Simulation summary

| formula | symmetry | case | method | remark | result | experiment |
|---|---|---|---|---|---|---|
| BaPtTeO₆ | P312 | - | r2SCAN | - | formation energy -1.56 eV/atom | - |
| Na₆OTe₂ | P-3m1 | neutral Na vacancy, 27-atom cell | r2SCAN | doubtful: the moment doesn't fit the electron count, so bands are partly filled on this k-mesh | net spin moment of the cell 0.889 μB; largest spin moment on one atom 0.225 μB | - |
| Tl₂CdGeS₄ | I-42m | - | PBEsol | - | formation energy -0.45 eV/atom | - |
| Co₂V₂O₇(010) slab | C2/m | 8.5 Å film | r2SCAN+rVV10 | - | largest spin moment on one atom 2.579 μB | - |
| AuAgSb(110) slab | F-43m | 9.1 Å film | optB88-vdW | - | theoretical band gap 0.00 eV | - |
| VIr₃ | Pm-3m | Co on the Ir site, 1 in 24 | r2SCAN+rVV10 | - | substitution energy 0.75 eV | - |
| MgZnPt₆ | Fm-3m | - | MS2 | - | formation energy -0.45 eV/atom | - |
| AsTe₂ | P2₁ | P on the Te site (site 2 of 4), 1 in 24 | r2SCAN+D3(BJ) | - | lattice constant a 4.405 Å; lattice constant b 11.26 Å; lattice constant c 7.585 Å; mean distance from the doped site to its 2 nearest neighbours 2.362 Å; change in volume per atom -1.969 % | - |
| Ta₃WMo(001) slab | C2/m | 11.1 Å film | HSE06 | - | density of states within about 0.2 eV of the Fermi level 0.655 states/eV per atom | - |
| In₂AlTe₄ | I-42m | neutral interstitial Al, 28-atom cell | PBEsol | - | density of states within about 0.4 eV of the Fermi level 0.250 states/eV per atom | - |
| LaIr₂Al₂ | - | (100) surface slab, about 8 Å thick (on the ordered crystal's own axes), with In for the outermost Al | PBEsol | - | mean distance to the nearest neighbour 2.586 Å; height between the outermost atoms 7.566 Å; distance from a replaced site to the nearest atom of the rest of the film 2.644 Å | - |
| BaLaNi₂As₂(11-20) slab | P-3m1 | 6.2 Å film | HSE06 | - | work function 3.38 eV | - |
| Hf₄VGa₃ | I4/mcm | - | SevenNet-0 (machine-learned potential) | - | volume 18.4 Å³/atom | - |
| Ti₄Co₇Ge₆ | Im-3m | Ir on the Ge site, 1 in 12 | r2SCAN | - | lattice constant a 7.591 Å; mean distance from the doped site to its 5 nearest neighbours 2.533 Å; change in volume per atom -0.028 % | - |
| Ca₂Pt₃Zn | R-3m | neutral N in an interstitial position, 24-atom cell, from the pure elements | r2SCAN+SOC | - | formation energy 1.82 eV | - |
| AuCu₄In | F-43m | neutral Cu vacancy, 24-atom cell | r2SCAN | - | density of states within about 0.4 eV of the Fermi level 0.321 states/eV per atom | - |
| Ti₂WRu₆Al₃ | P-3m1 | Hf on the Ti site, 1 in 6 | r2SCAN | - | density of states within about 0.4 eV of the Fermi level 0.491 states/eV per atom | - |
| In₃GaPSb₃ | P1 | neutral interstitial In, 32-atom cell, from the pure elements | r2SCAN | doubtful | formation energy 2.06 eV | - |
| Al₄CO₄ | Cmc2₁ | - | HSE06 | - | formation energy -2.44 eV/atom | formation enthalpy -2303 kJ/mol, or -2.652 eV/atom (powder, 298.15 K, vapour pressure measurements) |
| Pd₃In | P6₃/mmc | - | PBEsol | - | lowest optical phonon at the zone centre (negative if imaginary) 45.17 cm⁻¹ | - |
| Y₂PdAg(110) slab | P4/mmm | 14.9 Å film | r2SCAN | - | work function 3.21 eV | - |
| PtAu | P6₃/mmc | neutral Pt vacancy, 48-atom cell | r2SCAN | - | density of states within about 0.4 eV of the Fermi level 0.646 states/eV per atom | - |
| ZrSHCl | R3m | sheet, 2 layers | r2SCAN+D3(BJ) | - | hole mass (harmonic mean over directions) 0.616 m_e | - |
| RuCo₅Al₆ | C2/m | Ni on the Co site (site 1 of 3), 1 in 15 | r2SCAN | - | density of states within about 0.4 eV of the Fermi level 0.298 states/eV per atom | - |
| Ba₂Ir₂BSn₂ | C2/m | - | r2SCAN+rVV10 | - | density of states within about 0.4 eV of the Fermi level 0.392 states/eV per atom | - |
| C2Sn5Pb | Pmm2 | - | r2SCAN | - | mean distance from Sn to its nearest neighbour 2.201 Å | - |
| Sb₆Se₂Te₇ | Cm | two-dimensional (2D) nanosheet, 1 layer | r2SCAN+D3(BJ) | - | theoretical smallest direct gap 1.005 eV | - |
| TaIr | I4₁/amd | Nb on the Ta site, 1 in 18 | r2SCAN | - | density of states within about 0.4 eV of the Fermi level 0.528 states/eV per atom | - |
| ScHf₂Co₄Si₄ | C2/m | Nb on the Hf site, 1 in 6 | PBEsol | - | density of states within about 0.4 eV of the Fermi level 0.630 states/eV per atom | - |
| Ta2CS2 | - | neutral C vacancy in a sheet, 35-atom cell | r2SCAN+SOC | - | work function 5.52 eV | - |
| IrGeP | Pmn2₁ | neutral Ge vacancy, 24-atom cell, from the pure elements | r2SCAN+SOC | doubtful: it includes the strain energy of another functional's geometry | formation energy 2.70 eV | - |
| Ti₅Si(10-10) slab | R32 | 5.7 Å film | PBEsol | - | density of states within about 0.2 eV of the Fermi level 1.482 states/eV per atom | - |